DFT results

Compound	Symmetry	System	Theory	Remark	Result	measured
VSn4S8Se2	P3m1	-	HSE06 hybrid DFT	doubtful: it includes the strain energy of another functional's geometry	formation energy -0.5 eV per atom	-
CdTe	R-3m	-	M06-SX	-	calculated band gap 1.4 eV	CdTe (F-43m): band gap = 1.56 eV (0 K)
Ba2LuBiO6	R-3	-	HSE06 hybrid DFT	-	calculated band gap 3.5 eV	-
Ga7P2As3Sb2	Cm	-	r2SCAN-L	-	volume 24 Å³ per atom	-
In2TiF6	C2/m	-	RS-DDH	-	calculated smallest direct gap 2.820 eV; median energy of the optical transitions 6.580 eV	-
Cu2SnS2Te	Imm2	-	MGGAC	-	calculated band gap 0.6 eV	-
CsCoCl3 (cesium cobalt trichloride)	P6_3/mmc	(0001)-plane biaxial strain: +2.25%, cell clamped out of plane	HSE03	-	largest spin moment on one atom 2.667 μB	CsCoCl3 (P63/mmc): ordered moment = 3.11 μB (for Co, extrapolated to 0 K, by neutron diffraction, on a single crystal)
Pt3Au5	Cmmm	-	r2SCAN-L	-	formation energy 0.0 eV per atom	-